## orthorhombic lead scandium niobate (Pb<sub>2</sub>ScNbO<sub>6</sub>) [Amm2]
HSE06 hybrid DFT results
theoretical widest gap near the Fermi level: 3.745 eV
theoretical gap between filled and empty levels: 3.745 eV
measured: Pb2ScNbO6 (alloy, Pm-3m): band gap = 3.2 eV (optical absorption edge)